DFT results

- Al8BSi5 (R-3m): GGA-PBEsol volume per atom 19.6 Å³/atom
- SnPF (No. 156): PBE+D3(BJ) volume per atom 20.3 Å³/atom
- MgInAlO₄ (No. 74), uniaxial strain ε = +2% along [001]: GGA-PBEsol volume per atom 11.2 Å³/atom
- MgZn₅O₆ (No. 157): GGA-PBE volume per atom 12.4 Å³/atom
- Nd₂FeCo₃Si₄ (No. 115): GGA-PBE volume per atom 15.6 Å³/atom
- LaLuTa₂S₈ (No. 8): r²SCAN+rVV10 volume per atom 23.2 Å³/atom
- Ge₂N₂O (No. 36), biaxial ε∥ = -0.5%, (001) plane: GGA-PBEsol volume per atom 13.7 Å³/atom [experiment: unstrained Ge2N2O (Cmc21): volume = 13.68 Å³/atom (diffraction)]
- CoNiF4 (Cmmm), +3.6% biaxial strain in the (001) plane: LDA+U (remark: doubtful: the cell isn't fully relaxed) volume per atom 11.1 Å³/atom
- RhCu₂ (No. 139): GGA-PBE volume per atom 12.8 Å³/atom
- CsKBr₂ (No. 164): GGA-PBE volume per atom 43.7 Å³/atom
- HfNiSi (F-43m), at 4 GPa: PET-OMat-S+D3(BJ) (machine-learned potential) volume per atom 15.2 Å³/atom
- TaW3 (Ama2), +2.25% uniaxial strain along [001]: PET-OMat-S (machine-learned potential) volume per atom 17.1 Å³/atom
- chalcopyrite CuInSe₂ (No. 122), biaxial ε∥ = +1.6%, (100) plane: PET-OMat-S (machine-learned potential) volume per atom 25.6 Å³/atom [experiment: unstrained CuInSe2 (I-42d): volume = 24.30 Å³/atom (293 K, diffraction)]
- TaW₄N₅ (No. 187): PET-OMat-S (machine-learned potential) volume per atom 10.5 Å³/atom
- Hf₃Si₃N₈ (No. 6): PET-MAD-S 1.6 (machine-learned potential) volume per atom 13.2 Å³/atom
- Pb2Si6C7Ge (P3m1), -2.4% biaxial strain in the (0001) plane: GFN1-xTB (tight binding) volume per atom 13.8 Å³/atom
- LaPb₂ (No. 191): PW91 volume per atom 32.2 Å³/atom
- CuInBr₄ (No. 12): DFT-LDA volume per atom 25.2 Å³/atom
- SiSn (Cm), +1% biaxial strain in the (001) plane: GGA-PBE volume per atom 28.4 Å³/atom
- HfTaNb₄N₆ (No. 156): GGA-PBE volume per atom 10.9 Å³/atom
- SrFeCO₂ (No. 123), uniaxial strain ε = -4.5% along [001]: SevenNet-0 (machine-learned potential) volume per atom 11.4 Å³/atom
- Tl2Na2OBr2 (I4/mmm): PBE+D3(BJ) volume per atom 28.8 Å³/atom
- AgCoP2O7 (P21): PBE+U volume per atom 13.2 Å³/atom
- InBP2 (P-4m2): RPBE+D3 volume per atom 17.9 Å³/atom
- Co₄GeSi₃ (No. 4), under an applied pressure of 2.5 GPa: r²SCAN volume per atom 10.8 Å³/atom
- Ba₂BiNbO₆ (No. 123), under an applied pressure of 3 GPa: WC volume per atom 15.4 Å³/atom
- SnO2 (P63/mmc): rigid-ion Morse (force field) volume per atom 29.0 Å³/atom [experiment: SnO2 (P42/mnm): volume = 11.92 Å³/atom (diffraction)]
- Li₂AgSn (No. 216): GGA-PBEsol volume per atom 17.0 Å³/atom [experiment: volume = 17.58 Å³/atom (diffraction)]
- PtCu (Amm2): GGA-PBEsol (remark: doubtful) volume per atom 14.2 Å³/atom
- TiSiO4 (P-421m): r²SCAN+D3(BJ)-ATM volume per atom 9.0 Å³/atom
- MoNbN₂ (No. 187): GGA-PBEsol volume per atom 10.1 Å³/atom
- NbSeTe (No. 186): PBE+D3(BJ) volume per atom 23.5 Å³/atom